DFT results

Compound	Symmetry	Case	Theory	Theoretical smallest valence-to-conduction band gap at the same k-point [eV]	observed
4H diamond (C)	-	-	GW (G₀W₀@PBE)	7.029	C (diamond, Fd-3m): smallest direct gap 7.3 eV (298 K)
AsSbSeTe₂	-	ultrathin sheet	rSCAN	0.734	-
Zn2HgSeTe2	P3m1	-	HSEsol	0.530	-
PbSbAsO6	P-31c	+2.4% biaxial strain in the (0001) plane	HSE06@PBE	3.151	-
CdZnSnO₄	Imma	-	PBE	0.545	-
GeSi3O8	C2/m	-	HSE03	5.294	-
LiOH	P4/nmm	+0.75% uniaxial strain along [100]	LDA	4.122	-
Cs₂AgInCl₆ double perovskite	Fm3̄m	at 1.5 GPa	WC	0.800	-
InCl	-	ultrathin sheet	HSE06@PBE	3.438	-
In₂Ga₄PAs₅	Pm	+0.8% biaxial strain in the (001) plane	LAK	0.735	-
Li2Be2SiS	P4mm	-	RPBE	0.977	-
zinc-blende ZnS	-	+3% biaxial strain in the (001) plane	HSE06@PBE	3.132	unstrained ZnS (β, F-43m): band gap 3.6 eV (0 K)
tetragonal SrTiO₃	I4/mcm	-	PBE	1.931	band gap 3.26 eV (perovskite, single crystal, 3 K, optical absorption)
BeCd₄Zn₃O₈	Pm	-	PBE+D3	0.234	-
PbZrSe₃	P4mm	on the lattice of PbZrS3	PBE	0.453	-
alpha-SnO	P4/nmm	-	rev-vdW-DF2	2.043	smallest direct gap 2.5 eV
GeSb2SeTe3	-	sheet	PBE+D2	0.779	-
zinc-blende SiGe	F-43m	-	HSE03+SOC	2.366	-
KBiSn2O6	P4/mmm	-	r2SCAN	3.360	-
pyrochlore AgTaO3	Fd-3m	-2.4% biaxial strain in the (110) plane	HSE06	3.031	-
PbSc₂ZrO₆	R32	-	PBEsol	2.334	-
InAlP2	P-4m2	-	HSEsol	2.054	Al0.5In0.5P (alloy, F-43m): smallest direct gap 2.69 eV (film, 5 K)
BaCaHf₂O₆	P4/mmm	at 9 GPa	PBE	3.815	-
hexagonal diamond Si	P63/mmc	-	GW (G₀W₀@LDA)	1.544	Si (Fd-3m): smallest direct gap 3.4 eV (300 K)